compound; space group; system; measured; theory; remark; result
AgAlSSe; R3m, #160; +3% equibiaxial strain in (0001); -; revPBE+D3(BJ); -; lowest zone-center optical phonon frequency (negative if imaginary) 39.27 cm⁻¹
NbWS4; -; sheet; -; GFN1-xTB (tight binding); -; "density of electronic states g(E) within roughly 0.2 eV on either side of the Fermi level 0.782 states/eV per atom; average in-plane Young's modulus of the sheet 72.16 N/m"
NbO5Ta; Cm, #8; -; -; PET-MAD-S 1.6 (machine-learned potential); -; volume 17.3 Å³ per atom
AlGaIn2OS5; Cm, #8; -; -; SevenNet-l3i5 (machine-learned potential); -; formation energy -0.81 eV atom⁻¹
CaF6Sr2; Immm, #71; -; -; DFT-PBE; -; theoretical E_gap 7.08 eV
Co2Ni2RuSi10; I4mm, #107; biaxially strained by -2.25% in the (001) plane, cell otherwise fixed; -; PW91; -; density of electronic states g(E) within roughly 0.4 eV on either side of the Fermi level 0.265 states/eV per atom
C3Si2Ti; P3m1, #156; at p = 5 GPa; -; DFT-PBEsol; -; density of electronic states g(E) within roughly 0.2 eV on either side of the Fermi level 0.336 states/eV per atom
2H β-GaSe; -; -; band gap = 2.01 eV (295 K, photoluminescence peak); DFT (LDA); -; theoretical E_gap 0.80 eV
NSeZr2; R-3m, #166; -; -; SevenNet-0 (machine-learned potential); -; volume 16.3 Å³ per atom
O5V2; I4/mmm, #139; -; O5V2 (Pmmn): band gap = 2.4 eV; LAK; -; theoretical E_gap 0.00 eV
anatase O2Ti; I41/amd, #141; at p = 12 GPa; "O2Ti (I41/amd) at ambient pressure: a = 3.784, c = 9.515 Å (298 K, diffraction); O2Ti (anatase, I41/amd) at ambient pressure: density = 3.9 g/cm³"; DFT-PBEsol; -; "a-axis lattice constant 3.747 Å; length of lattice vector c 9.106 Å; ρ 4.150 g/cm^3; average nearest-neighbour interatomic distance 1.902 Å; smallest first-neighbour distance of oxygen 1.902 Å; maximum distance from O to its first-shell neighbors 1.950 Å"
zinc-blende SZn; F-43m, #216; -; highest zone-centre phonon = 277 cm⁻¹ (Raman scattering at room temperature); DFT-PBE; without LO-TO splitting; highest-frequency Γ mode without LO–TO splitting 261 cm⁻¹
BaO6SrZr2; Amm2, #38; -; -; DFT-PBE; -; "a-axis lattice constant 8.406 Å; lattice parameter b 5.946 Å; length of lattice vector c 5.957 Å; ρ 5.615 g/cm^3; average nearest-neighbour interatomic distance 2.238 Å"
vacancy-ordered double perovskite Br6K2Pt; -; -; volume = 30.80 Å³/atom (diffraction); PET-MAD-S 1.6 (machine-learned potential); -; volume 31.1 Å³ per atom
Hf2ZrTiS8; -; sheet; -; LAK; -; IP 6.75 eV
Ge2O5Y2; P-3m1, #164; -; -; DFT (LDA); -; conduction-band effective mass 0.40 mₑ
N6Sc5Y; P4/mmm, #123; -; -; PET-OMat-S+D3(BJ) (machine-learned potential); -; "VRH shear modulus G 151.3 GPa; VRH Young's modulus 359.5 GPa; c11 395.2 GPa; c12 89.68 GPa; c13 90.59 GPa; c33 398.6 GPa"
CdSnMgO3; Pmm2; -; -; HSE06@PBE; -; theoretical E_gap 1.19 eV
YTlBr4; Cmmm; +2.25% uniaxial strain along [001]; -; HSE06@PBE; -; theoretical E_gap 4.04 eV
Al4Bi3GaO12; R3, #146; -; -; DFT (LDA); -; theoretical E_gap 2.44 eV
wurtzite SiGe; P63mc; -; -; DFT-PBEsol; -; "VRH shear modulus G 55.95 GPa; VRH Young's modulus 136.7 GPa; relative energy E_rel (reference: P3m1 structure) 6.15 meV/atom"
CdHg2STe2; P3m1, #156; -; -; DFT-PBEsol; -; formation energy -0.21 eV atom⁻¹
rock-salt CTa; Fm-3m, #225; +1.5% equibiaxial strain in (110); -; DFT (LDA); -; "density of electronic states g(E) within roughly 0.2 eV on either side of the Fermi level 0.320 states/eV per atom; mean magnitude of the group velocity on the Fermi surface 9.289 10⁵ m/s"
GaAl2N3; P3m1; +3% uniaxial strain along [0001], other dimensions held; -; DFT-PBEsol; doubtful; hole effective mass m_h* harmonically averaged over directions 0.548 mₑ
Al5BN5P; P3m1, #156; +2.4% strain along the [0001] axis, no transverse cell relaxation; -; rVV10; -; theoretical E_gap 1.41 eV
MgGe2ZrO5; P3m1; +0.75% biaxial strain in the (0001) plane; -; r2SCAN+rVV10; -; "hole effective mass m_h* harmonically averaged over directions 4.161 mₑ; E_strained − E_unstrained 1.432 meV/atom; average in-plane stress (σ_xx + σ_yy)/2 (tensile > 0) 2.022 GPa"
CoHfNi2Si4; Pm, #6; -; -; DFT-PBE; -; density of electronic states g(E) within roughly 0.2 eV on either side of the Fermi level 0.518 states/eV per atom
S8SnTi3; P-4, #81; -; -; GW (G₀W₀@PBE); -; theoretical E_gap 2.57 eV
GeO8SiW2; Pmmm, #47; sheared by +2.25% between the [001] and [100] axes; -; PET-MAD-S 1.6 (machine-learned potential); -; "E_strained − E_unstrained 2.487 meV/atom; shear stress 3.553 GPa"
AsBInSb; P3m1, #156; -; -; PET-OMat-S (machine-learned potential); without LO-TO splitting; highest-frequency Γ mode without LO–TO splitting 551 cm⁻¹
Cd2ClI3; R-3m, #166; biaxially strained by +1.6% in the (0001) plane, cell otherwise fixed; -; PBE+D3(BJ); -; "lowest zone-center optical phonon frequency (negative if imaginary) 34.83 cm⁻¹; direction-averaged optical dielectric constant 4.648; isotropically averaged refractive index n(λ → ∞) 2.156"
Mo3S4Se2; -; nanosheet, under an in-plane biaxial strain of -1%; -; DFT-PBE; doubtful; EA 4.12 eV